Simulation summary

We ran DFT-r2SCAN on AgZn2 [I4/mcm] and found that its calculated Eg is 0.00 eV.
We ran DFT (LDA) on NaNCO [R3m] and found that its calculated Eg is 4.30 eV.
We ran HSEsol on ordered Ge₀.₇₅Si₀.₂₅ [#115] and found that its calculated Eg is 0.87 eV.
When Ni₂Ti₃ [#164] is calculated with DFT-PBEsol, the calculated Eg is 0.00 eV.
We ran HSE06@PBE on brucite (MgH₂O₂) and found that its calculated Eg is 6.50 eV.
We ran DFT-r2SCAN on theta-tantalum nitride [#187] (at 12 GPa) and found that its calculated Eg is 0.00 eV. In the lab, TaN (ε, hexagonal, P-62m) at ambient pressure shows a band gap of 0 eV (a metal, no gap).
We ran PBE0@PBE on gallium(III) sulfide (Ga₂S₃) [#167] and found that its calculated Eg is 2.19 eV. When Ga2S3 (Cc) is measured, the band gap is 3.2 eV.
We ran DFT-PBE on AlGa₂PAs₂ [#119] and found that its calculated Eg is 1.05 eV.
When A15 niobium-tin is calculated with DFT (LDA), the calculated Eg is 0.00 eV. Experiment gives it a band gap of 0 eV (A15, a metal, no gap).
We ran DFT-PBEsol on AlMo₂Ti [#123] and found that its calculated Eg is 0.00 eV.
We ran HSE06@PBE on SrHgO2 [R-3m] (on the lattice of BaHgO2) and found that its calculated Eg is 3.66 eV.
When HfZrTi2N4 [Cmmm] is calculated with DFT-PBE, the calculated Eg is 0.00 eV.
When ordered Cd₀.₂₅Hg₀.₇₅S [#215] is calculated with DFT-HSE06, the calculated Eg is 0.88 eV.
We ran r2SCANh on potassium hydride (KH) [#225] and found that its calculated Eg is 4.53 eV.
We ran HSE06@PBE on rock-salt SrS [Fm-3m] (+1.5% biaxial strain in the (111) plane) and found that its calculated Eg is 3.44 eV. In the lab, unstrained SrS (Fm-3m) shows a band gap of 4.1 eV.
When AgFe [#123] is calculated with AM05, the calculated Eg is 0.00 eV.
We ran rev-vdW-DF2 on CuAl [#194] and found that its calculated Eg is 0.00 eV. When CuAl (body-centered orthorhombic) is measured, the band gap is 0 eV (metallic, no gap).
We ran r2SCAN+SOC on TiP-type zirconium monoarsenide [#194] (at 4 GPa) and found that its calculated Eg is 0.00 eV. In the lab, ZrAs (P63/mmc) at ambient pressure shows a band gap of 0 eV (metallic, no gap).
We ran DFT-PBE on Zn₂MgO₃ [#119] (+4.5% uniaxial strain along [001]) and found that its calculated Eg is 1.43 eV. Experimentally, Zn2MgO3 (alloy, P63mc) has a band gap of 3.99 eV (film, optical transmission).
We ran DFT-r2SCAN on Al₅TaNbTi [#123] and found that its calculated Eg is 0.00 eV.
We ran DFT-HSE06 on ScInGaN3 [P3m1] and found that its calculated Eg is 2.88 eV.
When titanium (Ti) [#191] is calculated with revPBE, the calculated Eg is 0.00 eV. In the lab, Ti (P63/mmc) shows a band gap of 0 eV (a metal, no gap).
When chalcopyrite NaPN2 [I-42d] (+1.5% biaxial strain in the (001) plane) is calculated with HSE06@PBE, the calculated Eg is 6.08 eV.
We ran GW (G0W0@PBE) on zinc-blende Si₀.₅Ge₀.₅ and found that its calculated Eg is 1.01 eV. In experiments on Si0.5Ge0.5 (alloy, amorphous), the optical gap is 1.45 eV (film, hydrogenated a-Si,Ge:H, about 50 at.% Ge, glow discharge, Tauc plot).